Computed values

CsPZn [P-6m2] | DFT-PBEsol | elastic Debye temperature 256.0 K
Ir3MoRu3W [Amm2] | r2SCAN+SOC | density of states within about 0.2 eV of the Fermi level 0.492 states/eV per atom
Hf2LiGa [Fm-3m] | DFT-PBEsol (remark: without LO-TO splitting) | highest zone-center phonon 413 cm⁻¹
ordered LiCl0.5I0.5 [I-42d], -3% biaxial strain in the (001) plane | PET-OMat-S+D3(BJ) (machine-learned potential) | energy relative to the unstrained cell 3.398 meV/atom | mean in-plane stress, positive in tension -0.722 GPa
C2GeHf4Zn [P-6m2] | PET-OMAD-S (machine-learned potential) | bulk modulus 137 GPa
AlN3Sc2 [P-3m1], +0.8% biaxial strain in the (0001) plane | DFT-r2SCAN | energy relative to the unstrained cell 2.068 meV/atom | mean in-plane stress, positive in tension 4.278 GPa
AsCuMn [P4/nmm] | BLYP (remark: not the ground state) | density of states within about 0.2 eV of the Fermi level 0.662 states/eV per atom | spin polarisation near the Fermi level -12.72 % | largest spin moment on one atom 2.696 μB; vs measured: AsCuMn (tetragonal Cu2Sb type, P4/nmm): ordered moment 3.6 μB (film, for Mn, 300 K, neutron diffraction)
Al2As4Ga5Sb3 [R3m] | DFT-HSE06 | calculated band gap 0.24 eV
F2HNa [P63/mmc] | PET-MAD-S 1.6 (machine-learned potential) | volume 11.6 Å³ per atom; vs measured: F2HNa (R-3m): volume 11.98 Å³/atom (diffraction)
BaIO6Rh [P312], +2.25% shear strain between [11-20] and [0001] | SCAN+rVV10 | energy relative to the unstrained cell 0.925 meV/atom | shear stress 0.852 GPa
BaNiSb2V [I-4m2] | DFT-PBEsol | density of states within about 0.4 eV of the Fermi level 0.678 states/eV per atom | spin polarisation near the Fermi level 37.12 % | largest spin moment on one atom 1.352 μB
SiCl3Br [Pmn21] | MACE-MPA-0+D3(BJ) (machine-learned potential) (remark: without LO-TO splitting) | highest zone-center phonon 564 cm⁻¹
CsLiSnBr4Cl2 [C2], -2% biaxial strain in the (001) plane | PET-MAD-S 1.6 (machine-learned potential) | volume 34.7 Å³ per atom
GeNiSr2 [R3m] | LAK | density of states within about 0.2 eV of the Fermi level 0.835 states/eV per atom | mean Fermi velocity 2.744 10⁵ m/s
Mn2S4Sn [Cmmm], +0.75% shear strain between [010] and [100] | DFT-HSE06 | calculated band gap 1.55 eV
AlMgPb2Y [P3m1] | DFT-r2SCAN (remark: without LO-TO splitting) | highest zone-center phonon 239 cm⁻¹
C4SiTa2V [P3m1] | MACE-MPA-0 (machine-learned potential) | bulk modulus 192 GPa
CaO4SnSr [Pmc21] | DFT-r2SCAN | static dielectric constant 11.9
Be3MgS2Te2 [Amm2] | PET-OMAD-S (machine-learned potential) | lowest optical phonon at the zone centre (negative if imaginary) 57.62 cm⁻¹
O6TeW [R-3] | DFT (LDA) | formation energy -1.79 eV per atom
KNaSb2Zn2 [P-3m1] | r2SCAN+D3(BJ) | calculated smallest direct gap 1.074 eV
Al2Te3 [Cc], at 1 GPa | DFT-r2SCAN | volume 31.5 Å³ per atom
AgPdPt3 [C2/c] | DFT-r2SCAN | density 17.14 g/cm³ | mean distance to the nearest neighbour 2.746 Å | lattice constant a 4.879 Å | lattice constant b 13.90 Å | lattice constant c 4.866 Å | β of the conventional cell 110.2 °
AgCaCdSi2 [I-4m2] | MACE-MPA-0 (machine-learned potential) (remark: without LO-TO splitting) | highest zone-center phonon 428 cm⁻¹